We ran DFT (r2SCAN) on barium copper silver antimonide (Ba2CuAgSb2) (space group P-6m2) (-1% uniaxial deformation along [11-20]) and found that its volume is 30.5 Å³/atom. When Ag3NbSe2Te2 (space group Fmm2) is calculated with hybrid DFT (HSE06), the density is 6.308 g/cm³, the mean distance to the nearest neighbour is 2.586 Å, the lattice constant a is 10.29 Å, the lattice constant b is 12.79 Å, the lattice constant c is 6.639 Å and the mean distance from the Ag site to its 6 nearest neighbours is 3.063 Å. We ran MACE-MPA-0 (machine-learned potential) on Sr5Te4Se (space group C2/m) and found that its formation energy is -1.82 eV/atom. When K2BaSiSe4 (space group I-42m) is calculated with PBEsol+D3, the lowest optical phonon at the zone centre (negative if imaginary) is -45.61 cm⁻¹. We ran PET-MAD-S 1.6 (machine-learned potential) on thallium selenide (Tl2Se5) (space group C2/m) (remark: without LO-TO splitting) and found that its highest zone-center phonon frequency is 253 cm-1. We ran GAM on molybdenum chromium silicide (Mo4CrSi3) (space group I4/mcm) (ε_biax = +0.5% in the (100) plane) and found that its theoretical band gap is 0.00 eV. We ran WC on BrCsF2 (space group P63/mmc) and found that its hole mass (harmonic mean over directions) is 3.507 m_e. We ran HISS+SOC on CuSeTeTi6 (space group P-6) and found that its density of states within about 0.2 eV of the Fermi level is 0.323 states/eV per atom. We ran optPBE-vdW on intermetallic AlMo (space group C2/m) and found that its theoretical band gap is 0.00 eV. We ran hybrid DFT (HSE06) on BaS3Si (space group C2/m) and found that its mean distance from the S site to its first shell of neighbours is 2.121 Å. We ran DFT (r2SCAN) on Ba2Rh2Zn (space group R-3m) and found that its volume is 33.2 Å³/atom. When intermetallic Ag4Cu3Al (space group I4/mmm) is calculated with DFT (LDA), the density of states within about 0.2 eV of the Fermi level is 0.293 states/eV per atom. When intermetallic TaCoCu2 (space group Pmmn) is calculated with DFT (r2SCAN), the density of states within about 0.2 eV of the Fermi level is 0.469 states/eV per atom. We ran SCAN on cubic perovskite O3SrV (remark: doubtful) and found that its net magnetic moment is 0.20 μB/atom. We ran hybrid DFT (HSE06) on intermetallic MgLa2 (space group I4/mmm) (1.5 GPa) and found that its theoretical band gap is 0.00 eV. When C12H10Se2 (space group P21/c) is calculated with HISS, the theoretical smallest direct gap is 3.305 eV. When Co2IrAl4 (space group R-3m) is calculated with optPBE-vdW, the density of states within about 0.2 eV of the Fermi level is 0.626 states/eV per atom. When zinc selenide (ZnSe) (space group Fm-3m) is calculated with MS-PBEl, the volume is 19.1 Å³/atom. As measured, ZnSe (F-43m) has a volume of 22.55 Å³/atom (diffraction). We ran DFT (PBEsol) on tantalum indium carbide (Ta2In2C) (space group R-3m) and found that its density of states within about 0.2 eV of the Fermi level is 0.374 states/eV per atom, its shear modulus (Hill average) is 76.77 GPa, its Young's modulus (Hill average) is 195.5 GPa, its elastic constant C11 is 257.5 GPa, its elastic constant C12 is 76.94 GPa and its elastic constant C13 is 84.94 GPa. We ran DFT (r2SCAN) on ordered Ba0.5Ca0.5CdBi2 (space group Imma) and found that its theoretical band gap is 0.00 eV. When monoclinic Cu2S3Si (10 GPa) is calculated with DFT (r2SCAN), the mean electron effective mass is 0.48 m_e. When MoZn2 (space group Cmcm) is calculated with N12, the theoretical band gap is 0.00 eV. We ran hybrid DFT (HSE06) on NbMoB2 (space group Amm2) and found that its density of states within about 0.2 eV of the Fermi level is 0.309 states/eV per atom and its mean Fermi velocity is 6.974 10⁵ m/s. We ran PET-OMat-S (machine-learned potential) on iron indium silicide (Fe6InSi) (space group P-6m2) and found that its elastic constant C44 is 41.38 GPa, its Poisson's ratio (Hill average) is 0.328, its longitudinal speed of sound in a polycrystal is 5.033 km/s, its transverse speed of sound in a polycrystal is 2.544 km/s and its elastic Debye temperature is 364.8 K.